First-principles data

Experimentally, BP (F-43m) has a volume of 11.68 Å³/atom (diffraction).
Task: estimate the r2SCAN+rVV10 result for c-BP.
Answer: V/N 12 Å^3/atom

Task: estimate the HSE06 result for NdB6 (Pm-3m) (at the r²SCAN equilibrium geometry) (remark: 4f levels left out).
Answer: calculated band gap Eg 0.0 eV